First-principles data

- Hg(NH2)Cl [Pmma]: the Bethe-Salpeter equation (on r2SCAN's bands) BSE-calculated electron–hole binding energy of the lowest-lying spin-singlet exciton 0.490 eV, E(first non-dark singlet) − E(S_1) 295 meV
- Al1 Ta1 Te1 [P4/nmm]: PBEsol total magnetic moment per atom 0.0 μ_B/atom
- Ge1 Na1 Rh2 [Fm-3m]: PBEsol formation enthalpy -0.2 eV per atom
- Hf1 N2 Sc1 [R-3m]: PBEsol with the coupling to phonons Sommerfeld constant γ 2.91 mJ/(mol K²)
- Lu4PNCl4 [P-3m1]: r2SCAN+rVV10 theoretical density 7.07 g/cm³, energy above the lowest-energy combination of other phases 47 meV atom⁻¹, cohesive energy E_c 5.39 eV per atom, N(E_F) 0.22 per eV per atom
- Ba2 Br1 H3 [P-3m1]: r2SCAN formation enthalpy -1.2 eV per atom
- Ge3 Na2 P3 [C2/m]: r2SCAN+rVV10 V/N 22 A^3/atom
- Sb1 Zr3 [I-4]: PBEsol theoretical density 7.33 g/cm³, N(E_F) 0.74 per eV per atom
- O3 Si2 [R-3c]: r2SCAN effective hole mass m_h* along the direction of largest mass 0.96 m0, energy separation to the next band at the valence band maximum 2.59 eV, minimum energy separation to the next conduction band for states near the CBM 0.00 eV, minimum VB1–VB2 splitting over states near the VBM 2.44 eV, energy separation between the CBM and the opposite-spin conduction band edge 0.00 eV, splitting between the spin-up and spin-down valence band maxima 0.00 eV
- Cs2 O3 Ti1 [Cmce]: r2SCAN+rVV10 V/N 22 A^3/atom
- Cr1 F4 Li1 [Cmmm]: HSE06 computed E_g (direct) 5.31 eV, theoretical density 3.41 g/cm³
- Bi1 Rh1 Zr1 [F-43m]: r2SCAN+rVV10, averaged at 300 K direction-averaged hole mass 0.53 m0
- Y2RuSn [Fm-3m]: r2SCAN formation enthalpy -0.5 eV per atom
- Cu3 I4 [P-43m]: r2SCAN+D4 V/N 29 A^3/atom
- YSeI [Pmmn]: r2SCAN conduction-band effective mass 1.12 m0
- Li2ThN2 [P-3]: r2SCAN V/N 13 A^3/atom [experimental value: volume 13.11 Å³/atom (diffraction)]